Simulation summary

| crystal | symmetry | case | functional | remark | result | observed |
|---|---|---|---|---|---|---|
| TaNbWMo | I4/mmm | -1% biaxial strain in the (001) plane | r²SCAN+SOC | - | mean atomic volume 16.5 Å³/atom | - |
| WMoS3Se | P3m1 | +3.6% uniaxial strain along [0001], other dimensions held | DFT-LDA | - | strain energy per atom 2.433 meV atom⁻¹; uniaxial normal stress (compression negative) 1.339 GPa | - |
| Al2PAs | P3m1 | - | GFN1-xTB (tight binding) | without LO-TO splitting | highest optical phonon frequency at Γ 431 cm^-1 | - |
| PtRuGeSi | Pmc2_1 | - | r2SCAN meta-GGA | - | calculated density 11.12 g cm⁻³; mean distance to the closest neighbouring atom 2.432 angstrom; a-axis lattice constant 3.220 angstrom; b-axis lattice constant 6.449 angstrom; cell length c 5.709 angstrom; ⟨dNN⟩ (Ru site, 10-fold coordination) 2.669 angstrom | - |
| rubidium silver telluride RbAgTe | P-6m2 | - | DFT (PBEsol) | without LO-TO splitting | highest optical phonon frequency at Γ 148 cm^-1 | - |
| sodium mercury fluoride Na3HgF6 | R3 | external pressure of 8 GPa | HSE12s | doubtful: a missing or small moment may come from starting with too little spin, or none | calculated energy gap 0.00 eV | - |
| ordered Ba0.125Sr0.875Pb2 | Pm | - | DFT (PBEsol) | - | calculated density 8.553 g cm⁻³; mean distance to the closest neighbouring atom 3.233 angstrom; a-axis lattice constant 9.378 angstrom; b-axis lattice constant 7.108 angstrom; cell length c 11.84 angstrom; β (conventional cell) 90.66 deg | - |
| ordered In0.5Al0.5P0.25Sb0.5As0.25 | C2 | - | HSE06 hybrid DFT | - | calculated density 4.724 g cm⁻³; mean distance to the closest neighbouring atom 2.525 angstrom; a-axis lattice constant 8.566 angstrom; b-axis lattice constant 12.10 angstrom; cell length c 6.056 angstrom; β (conventional cell) 134.8 deg | - |
| ordered Rb0.5K1.5ZnSe2 | Cm | - | DFT-LDA | - | formation enthalpy -1.06 eV per atom | - |
| ordered K0.5Li0.5BeP | P-3m1 | - | DFT (PBEsol) | - | bulk modulus K 50 GPa | - |
| Ag5AuCu2 | I4/mmm | - | DFT (PBEsol) | - | mean atomic volume 15.4 Å³/atom | - |
| Pt2Ag3 | R-3m | - | r2SCAN meta-GGA | - | mean atomic volume 16.2 Å³/atom | - |
| HgPb3Se3Te | R3m | - | r²SCAN+rVV10 | - | formation enthalpy -0.47 eV per atom | - |
| strontium aluminum zinc silicide SrAlZn2Si2 | P-3m1 | - | r2SCAN meta-GGA | - | mean atomic volume 19.2 Å³/atom | - |
| Ca2SiTe4 | I-42m | - | r2SCAN meta-GGA | - | calculated energy gap 1.68 eV | - |
| Ga5Al3P5As3 | P3m1 | - | r2SCAN meta-GGA | - | wavenumber of the lowest-lying optical phonon at the Brillouin zone centre (negative if imaginary) 35.68 cm^-1; lattice thermal conductivity (κxx + κyy + κzz)/3 at room temperature 39.33 W m⁻¹ K⁻¹; lattice thermal conductivity perpendicular to the c axis at room temperature 46.94 W m⁻¹ K⁻¹; orientation-averaged phonon thermal conductivity at room temperature for isotopically pure material 40.28 W m⁻¹ K⁻¹ | - |
| MoSi4C5 | P3m1 | - | r2SCAN meta-GGA | - | calculated energy gap 0.00 eV | - |
| strontium gold copper silicide SrAuCuSi2 | I-4m2 | uniaxially strained by +1.6% along [001] | r2SCAN meta-GGA | - | mean atomic volume 18.7 Å³/atom | - |
| ordered AlAs0.6Sb0.4 | Imm2 | ε_biax = +1% in the (001) plane | DFT (PBEsol) | - | mean atomic volume 25.6 Å³/atom | - |
| In-La-Zn-Al compound InLa2Zn3Al4 | P-4m2 | - | MS-B86bl | - | density of states N(E) averaged over approximately EF ± 0.2 eV 0.287 states/eV per atom | - |
| Mn-Co-Ni-Tl compound MnCoNiTl | F-43m | in the unit cell of MnCoNiSn | SCAN | - | density of states N(E) averaged over approximately EF ± 0.2 eV 0.358 states/eV per atom; average electron speed at the Fermi level 6.618 10⁵ m/s; spin polarization near EF 7.67 %; largest local spin magnetic moment μ_spin 3.765 μB | - |
| Ta-Ru compound TaRu | Pnma | - | PET-OMat-S (machine-learned potential) | - | mean atomic volume 16.2 Å³/atom | TaRu (P4/mmm): volume 15.96 Å³/atom (diffraction) |
| LaBiRuAlO6 | R3 | - | HSE03 | doubtful: the run may have ended in a false, metastable or unconverged electronic or spin state | largest local spin magnetic moment μ_spin 0.768 μB | - |
| ordered KMg0.5Zn0.5AuSe2 | C222 | - | r²SCAN+D3(BJ) | doubtful: the cell and its end members may not have kept one structure | ΔE_mix vs. P2/c KMgAuSe2 and P2/c KZnAuSe2 2.365 meV atom⁻¹ | - |